- Tl2Ga2SeTe3 in Pmm2, #25, at 4.5 GPa: PET-OMat-S (machine-learned potential) average volume per atom 26 Å3/atom
- Sc2OSeTe in R3m, #160: PBE+D3(BJ) average volume per atom 19 Å3/atom
- Gd4HfSb9 in P4/n, #85: PBE+U average volume per atom 29 Å3/atom
- HfZrNb2O8 in Amm2, #38, -1% biaxial strain in the (001) plane: r2SCAN average volume per atom 11 Å3/atom
- zinc-blende CdTe in F-43m, +1.2% uniaxial strain along [110]: PET-OMat-S+D3(BJ) (machine-learned potential) average volume per atom 35 Å3/atom [expt.: unstrained CdTe (F-43m): volume 34.01 Å³/atom (diffraction)]
- TaMo2N3 in P-6m2, #187, -2% uniaxial strain along [0001]: PET-OMat-S (machine-learned potential) average volume per atom 10 Å3/atom
- γ-TiCu in P4/nmm: PBEsol average volume per atom 14 Å3/atom [expt.: volume 14.22 Å³/atom (diffraction)]
- In2Ga2Sb3P in R3m, #160: PET-OMat-S (machine-learned potential) average volume per atom 31 Å3/atom
- NaOH in Pbcm, +1.5% biaxial strain in the (010) plane: LDA (remark: doubtful: it relaxed to a cell whose proportions differ from the given one's by over 8%) average volume per atom 9 Å3/atom [expt.: unstrained NaOH (P21/m): volume 10.98 Å³/atom (diffraction)]
- Nb2Mo3 in C2/m, #12, +2% uniaxial strain along [100]: r2SCAN average volume per atom 17 Å3/atom
- TaTiC2 in P-6m2, #187: PET-OMat-S (machine-learned potential) average volume per atom 13 Å3/atom
- Ba3MgSn4O12 in Pmm2, #25: rigid-ion Morse (force field) average volume per atom 14 Å3/atom
- Cd3P2 in Pn-3m, #224: LDA average volume per atom 23 Å3/atom [expt.: volume 22.25 Å³/atom (diffraction)]
- Sc5BN6 in P3m1: PET-MAD-S 1.6 (machine-learned potential) average volume per atom 13 Å3/atom
- ZnGeP2 in R3m, #160: PBE average volume per atom 21 Å3/atom [expt.: ZnGeP2 (I-42d): volume 20.05 Å³/atom (diffraction)]
- Ga2AlAs2Sb in P3m1, #156, +1% uniaxial strain along [11-20]: LDA average volume per atom 24 Å3/atom